Computed values

| formula | space group | case | experimental value | functional | remark | result |
|---|---|---|---|---|---|---|
| gallium aluminum phosphide (GaAl5P6) | Pm | - | - | PBE0@PBE | - | computed band gap 2.90 eV |
| MnCoNi6 | P4/mmm | - | - | optB86b-vdW | - | magnetic moment 1.10 μB/atom |
| Ga3NO3 | P63/m | +0.5% biaxial strain in the (0001) plane | - | PBEsol | - | strain normal to the (0001) plane -0.329 % |
| NbTi3Si4 | Pmmm | - | - | LDA (VWN) | - | density of states within about 0.2 eV of the Fermi level 0.590 states/eV per atom |
| L12 LaPb3 | Pm-3m | - | volume 30.16 Å³/atom (diffraction) | PET-OMAD-S (machine-learned potential) | - | volume 29.5 Å³/atom |
| intermetallic FePtNi6 | Fm-3m | - | - | PET-OMat-S (machine-learned potential) | - | formation energy -0.07 eV/atom |
| Y3Hf3CoHg2 | Amm2 | - | - | r2SCAN | doubtful: it includes the strain energy of another functional's geometry | formation energy -0.20 eV/atom |
| barium strontium zirconium oxide (Ba2SrZr3O9) | Pmm2 | - | - | rigid-ion Morse (force field) | doubtful; without LO-TO splitting | highest zone-center phonon 880 cm-1 |
| monoclinic Nb6C5 | C2/m | - | a = 5.447, b = 9.435, c = 5.447 Å (diffraction, on the paper's own axes) | PBE | - | density 7.615 g/cm³; mean distance to the nearest neighbour 2.147 Å; lattice constant a 5.495 Å; lattice constant b 9.495 Å; lattice constant c 5.481 Å; β of the conventional cell 109.7 ° |
| ordered Ca0.5Sr0.5ZrO3 | P4/mmm | - | - | BLYP | - | volume 14.7 Å³/atom |
| tin silicide (SnSi5) | P3m1 | +1% biaxial strain in the (0001) plane, other dimensions held | - | PET-MAD-S 1.6 (machine-learned potential) | - | lowest optical phonon at the zone centre (negative if imaginary) 70.07 cm⁻¹ |
| Na2CuSi2O6 | P2_1/c | - | - | SevenNet-0 (machine-learned potential) | - | volume 13.5 Å³/atom |